PET-OMat-S (machine-learned potential) run on monoclinic Ca2FeN2 (C2/m, No. 12) (remark: not the ground state) finished: bulk modulus = 71 GPa
DFT-r2SCAN run on orthorhombic Fe5Pt6Ni (Cmmm, No. 65) finished: magnetization M = 1.6 Bohr magnetons per atom
QSGW run on orthorhombic ScOCl (Pmmn, No. 59) finished: calculated band-gap energy = 8.3 eV
DFT-r2SCAN run on tetragonal AgIn5 (I4/mcm, No. 140) finished: lattice parameter a = 7.187 Å, lattice constant c = 11.56 Å, volumetric mass density = 7.583 g/cm³, ⟨dNN⟩ = 2.979 Å, shortest bond length from Ag to its first coordination sphere = 2.891 Å, longest Ag bond length in the first coordination shell = 3.024 Å
r²SCAN+rVV10 run on rhombohedral Pb3Te4 (R-3m, No. 166) finished: E_f = -0.3 eV per atom
PET-OMat-S (machine-learned potential) run on rhombohedral SnSi5 (R32, No. 155) finished: mean atomic volume = 22 Å3/atom
DFT-PBEsol run on CuGeF4 (C2/c), at 6 GPa finished: calculated band-gap energy = 0.0 eV
BEEF-vdW run on orthorhombic MnFe3Co3Pt (Pmm2, No. 25) finished: mean atomic volume = 12 Å3/atom
MACE-MPA-0 (machine-learned potential) run on tetragonal Ce2FeNiN (P4/mmm, No. 123) (remark: without LO-TO splitting) finished: highest-frequency Γ mode without LO–TO splitting = 688 cm-1
AM05 run on rhombohedral Nb2Fe3Ni (R-3m, No. 166), ↑↑↓ spin order finished: electronic DOS in a window of about ±0.2 eV centered on the Fermi energy = 1.589 states/eV per atom, spin polarisation in the vicinity of the Fermi level = 3.23 %, max. atomic spin moment ms = 0.892 μB, energy difference E − E(ferromagnetic start) = 73.35 meV per Fe atom
DFT-r2SCAN run on tetragonal perovskite BaTiO3 finished: E_f = -3.4 eV per atom [lab value: formation enthalpy -1660 kJ/mol (298 K, Barin's thermochemical tables)]
DFT-PBEsol run on HfTi2GeO8 (Cmmm), on the lattice of HfSn2GeO8 finished: calculated smallest direct gap = 1.591 eV